{"compound": "In6PAs3Sb2", "space_group": "No. 156", "system": "+2.4% (0001) biaxial strain", "method": "PBE", "remark": "doubtful: the k-mesh, or the interpolation on it, may be too coarse", "minimum distance from Sb to its nearest neighbors [Å]": 3.096, "longest Sb–X distance (X = first-shell neighbor) [Å]": 3.132}
{"compound": "villiaumite (NaF)", "measured": "shear modulus 31 GPa (polycrystal, 298 K), Young's modulus 77 GPa (polycrystal, 298 K), C11 97 GPa (cubic, single crystal, 298 K), C12 23.8 GPa (NaCl type, single crystal, 300 K), C44 28.4 GPa (300 K, ultrasonic pulse-echo)", "method": "LDA", "Hill shear modulus [GPa]": 36.95, "E_VRH [GPa]": 92.50, "elastic stiffness coefficient c11 [GPa]": 135.8, "elastic stiffness coefficient c12 [GPa]": 25.25, "elastic stiffness coefficient c44 [GPa]": 28.06}
{"compound": "Fe3AlB", "space_group": "No. 221", "method": "MS2", "average DOS within approximately ±0.2 eV of the Fermi level [states/eV per atom]": 0.286, "spin polarisation near the Fermi level [%]": 26.19, "maximum atom-resolved spin moment [Bohr magnetons]": 0.835}
{"compound": "BiGaO3", "space_group": "Pm-3m", "method": "PBEsol", "V/N [Å3/atom]": 11}
{"compound": "ordered Cd0.25Zn0.75O", "space_group": "No. 8", "system": "P1-ordered, unlike-pair fraction 46%", "method": "SevenNet-0+D3(BJ) (machine-learned potential)", "bulk modulus [GPa]": 128}
{"compound": "Ga3Al2N4As", "space_group": "R3m", "method": "PET-OMAD-S (machine-learned potential)", "V/N [Å3/atom]": 13}
{"compound": "HfZrO4", "space_group": "P-4m2", "system": "+2.4% biaxial strain in the (001) plane, other dimensions held", "method": "WC", "calculated Eg [eV]": 3.8}
{"compound": "LiAg2Ge", "space_group": "Fm-3m", "method": "PET-MAD-S 1.6 (machine-learned potential)", "enthalpy of formation [eV/atom]": -0.1}
{"compound": "Ge2C", "space_group": "No. 156", "method": "LDA", "remark": "doubtful: it includes the strain energy of another functional's geometry", "enthalpy of formation [eV/atom]": 0.5}
{"compound": "cubic perovskite BaMoO3", "measured": "formation enthalpy -289 kcal/mol (298 K)", "method": "MS2", "enthalpy of formation [eV/atom]": -2.5}
{"compound": "SrBiO2Cl", "space_group": "Cmcm", "method": "LDA", "remark": "without LO-TO splitting", "highest phonon wavenumber at q = 0 (without LO–TO splitting) [cm^-1]": 573}
{"compound": "HfWTe8", "space_group": "No. 89", "system": "-2.25% (001) biaxial strain", "method": "PBE", "V/N [Å3/atom]": 29}
{"compound": "HfVSe4", "system": "ultrathin sheet, both in-plane lattice constants changed by +2%", "method": "PBEsol", "average DOS within approximately ±0.2 eV of the Fermi level [states/eV per atom]": 0.489, "spin polarisation near the Fermi level [%]": 82.24, "maximum atom-resolved spin moment [Bohr magnetons]": 1.186, "energy relative to the unstrained structure [meV atom⁻¹]": 6.804, "mean in-plane stress (σxx + σyy)/2 (negative in compression) [N/m]": 1.505}
{"compound": "β-InSe", "space_group": "P63/mmc", "method": "PET-OMat-S+D3(BJ) (machine-learned potential)", "V/N [Å3/atom]": 30}
{"compound": "PbCdSnH2", "space_group": "No. 156", "method": "MACE-MPA-0 (machine-learned potential)", "V/N [Å3/atom]": 20}
{"compound": "ordered WGe0.5Si0.5Te4", "space_group": "No. 47", "method": "PET-OMAD-S (machine-learned potential)", "remark": "without LO-TO splitting", "highest phonon wavenumber at q = 0 (without LO–TO splitting) [cm^-1]": 261}